| formula | space group | observed | functional | calculated band gap [eV] |
|---|---|---|---|---|
| rock salt gallium phosphide | Fm-3m | GaP (F-43m): band gap 2.26 eV (300 K) | BEEF-vdW | 0.00 |